DFT results

compound & space group & case & method & remark & result & measured \\
\hline
AuSnSb & P-43m & - & PBEsol & - & average volume per atom 25.3 A^3/atom & - \\
SnPt4SSe9 & P3m1 & - & PET-MAD-S 1.6 (machine-learned potential) & doubtful: it includes the strain energy of another functional's geometry & formation enthalpy -0.46 eV atom⁻¹ & - \\
RhIn2 & I4/mcm & - & r²SCAN & - & average volume per atom 20.2 A^3/atom & - \\
Ti3Pd4 & I4/mmm & - & GAM & - & formation enthalpy -0.43 eV atom⁻¹ & - \\
C10H10Br4 & P2_1/c & under 6 GPa & rVV10 & - & average volume per atom 10.1 A^3/atom & C10H10Br4 (P21/c) at ambient pressure: volume 12.87 Å³/atom (298 K, diffraction) \\
Li2MgPbS4 & I-4 & - & PBEsol & - & directionally averaged hole effective mass (harmonic mean) 0.681 m_e & - \\
NbS2 & - & sheet, +1% uniaxial strain in its plane, at right angles to a shortest lattice vector & r²SCAN & - & lowest zone-centre optic mode frequency (negative when imaginary) 195.3 cm⁻¹ & - \\
Ti2Cu6B & Fm-3m & at the lattice parameters of Ti2Ir6B & LDA & - & DOS within ~0.2 eV of E_F 1.173 states/eV per atom; spin polarization around the Fermi energy 13.29 %; maximum site-projected spin moment 0.676 Bohr magnetons & - \\
ZnTiF6 & R-3 & - & r²SCAN & doubtful & conduction-band effective mass 5.71 m_e & - \\
Ni4InSn2Sb & Pmm2 & - & PBEsol & - & average volume per atom 16.0 A^3/atom & - \\
CrMo3C2N2 & P3m1 & - & HSE06 & - & DOS within ~0.2 eV of E_F 0.295 states/eV per atom; G_VRH 279.0 GPa; E_Hill 676.2 GPa; C11 694.6 GPa; C12 188.7 GPa; C13 223.4 GPa & - \\
Mn4CoAl5 & P4/mmm & - & PBEsol & - & formation enthalpy -0.32 eV atom⁻¹ & - \\